Simulation summary

Q: What does non-SCC DFTB (tight binding) give for β-quartz SiO2 (+1.5% biaxial strain in the (10-10) plane)?
A: The mean atomic volume is 13.2 Å³/atom.
Experimentally, unstrained SiO2 (P6222) has a volume of 13.23 Å³/atom (diffraction).

Q: What does RPBE give for HCrO2 [Pm] (+2.4% uniaxial strain along [001])?
A: The calculated band gap Eg is 1.89 eV.
In the lab, HCrO2 (phase not stated) shows an optical gap of 3.0 eV (n-type inner layer of passive film on Cr, pH 8.5 buffer, photocurrent spectroscopy).

Task: estimate the PBE result for zinc-blende CdSe.
Answer: mean atomic volume 29.9 Å³/atom
Experiment gives CdSe (P63mc) a volume of 28.05 Å³/atom (diffraction).

Task: estimate the PBEsol result for Al3Cd [P-6m2].
Answer: lattice parameter a 2.923 Å, c 9.524 Å, calculated density 4.556 g/cm³ and avg. NN distance rNN 2.846 Å

Task: estimate the PBEsol result for B2NAs [P3m1].
Answer: E_form 0.10 eV/atom

Q: What does MACE-MPA-0 (machine-learned potential) give for Mn2PbSeTe2 [Imm2]?
A: The E_form is -0.24 eV/atom.

Q: What does PBE+D3(BJ) give for VInTe3 [P3m1] (+1% biaxial strain in the (0001) plane)?
A: The lattice parameter a is 4.151 Å, the c is 9.972 Å, the calculated density is 6.120 g/cm³, the avg. NN distance rNN is 2.773 Å, the distance from tellurium to the closest atom in its first coordination shell is 2.759 Å and the d_max from Te to its first coordination shell is 2.803 Å.

Q: What does PBE+U give for TiSi2O6 [C222] (P2 order with 33% unlike pairs)?
A: The energy relative to the C222 ordering with 67% unlike pairs is 12.83 meV/atom.

Q: What does r²SCAN give for CaSrNF [R3m]?
A: The mean atomic volume is 17.1 Å³/atom.

Q: What does GFN1-xTB (tight binding) give for Ag [Fm-3m]?
A: The G_Hill is 23.51 GPa, the Young's modulus (Voigt–Reuss–Hill average) is 65.96 GPa, the elastic stiffness coefficient c11 is 132.9 GPa, the elastic stiffness coefficient c12 is 103.2 GPa, the elastic stiffness coefficient c44 is 31.99 GPa and the Voigt-Reuss-Hill Poisson ratio ν_VRH is 0.403.
As measured, it has a shear modulus of 27 GPa (approximate), a Young's modulus of 81 GPa (fcc, 293 K), a C11 of 124 GPa (single crystal, 300 K), a C12 of 89.7 GPa (single crystal, 293 K, isothermal), a C44 of 46.1 GPa (A1, single crystal, 298 K, adiabatic) and a Poisson's ratio of 0.38 (bulk).

Task: estimate the r²SCANh result for Sc2InBN4 [Cm] (+1.5% biaxial strain in the (010) plane).
Answer: calculated band gap Eg 1.70 eV

Task: estimate the PBEsol result for AgZr2 [I4/mmm].
Answer: frequency of the lowest Γ-point optical mode (negative values denote imaginary frequencies) 118.8 cm⁻¹

Q: What does r²SCAN give for YbTiWO6 [P4mm] (on the lattice of YbHfWO6)?
A: The electronic density of states near the Fermi level (within about 0.2 eV) is 0.626 states/eV per atom.

Q: What does HSE06 give for AlYS3 [P63/mmc] (at 2.5 GPa)?
A: The calculated band gap Eg is 2.11 eV.

Q: What does PBE give for ordered Hf0.5Zr0.5O2 [P-4m2] (-0.5% biaxial strain in the (110) plane)?
A: The strain energy per atom is 0.767 meV/atom and the mean biaxial stress (tension positive) is -1.974 GPa.

Task: estimate the MACE-MPA-0 (machine-learned potential) result for TiSnPb2O6 [P4/mmm] (remark: without LO-TO splitting).
Answer: highest Γ-point phonon frequency 704 cm⁻¹